DFT results

| Crystal | Space group | System | Theory | Remark | Result | measured |
|---|---|---|---|---|---|---|
| AgCoMo6 | No. 200 | biaxially strained by +1.6% in the (001) plane | SevenNet-l3i5 (machine-learned potential) | - | cell volume per atom 15.7 Å^3/atom | - |
| FeMgO3 | No. 148 | - | DFT (PBEsol) | - | ΔE_f -1.84 eV atom⁻¹ | - |
| zinc-blende NW | - | - | PET-OMAD-S (machine-learned potential) | - | total energy with respect to the WC structure type 355.6 meV per atom | - |
| BN | No. 42 | uniaxial [100] strain of +2.4% | LDA (VWN) | doubtful: it includes the strain energy of another functional's geometry | E_strain 22.59 meV per atom | - |
| HfWO5 | Pmn21 | - | DFT (PBEsol) | doubtful | orientationally averaged effective hole mass (harmonic average) 1.433 m0 | - |
| AuNaTe | No. 194 | uniaxial [0001] strain of +0.5% | DFT (PBE) | - | average strain perpendicular to the loading direction -0.031 % | - |
| CuTa | No. 187 | - | EAM (force field) | - | lowest Γ-point phonon frequency excluding acoustic modes (imaginary reported as negative) 74.59 cm⁻¹ | - |
| Ta3Ni3Ge2Si | P-6 | - | DFT (PBEsol) | - | ΔE_f -0.50 eV atom⁻¹ | - |
| MoN2Zr | No. 187 | - | r2SCAN meta-GGA | - | DOS near E_F (about ±0.2 eV) 0.401 states/eV per atom; average Fermi velocity 4.433 10⁵ m/s | - |
| NiTi2Zn | No. 123 | - | MACE-MPA-0 (machine-learned potential) | - | lowest Γ-point phonon frequency excluding acoustic modes (imaginary reported as negative) 72.13 cm⁻¹ | - |
| tetragonal FLaO | - | - | PBE+D3 | - | cell volume per atom 16.0 Å^3/atom | volume 16.32 Å³/atom (diffraction) |
| hcp Cd | - | - | AM05 | - | cell volume per atom 20.7 Å^3/atom | volume 21.59 Å³/atom (diffraction) |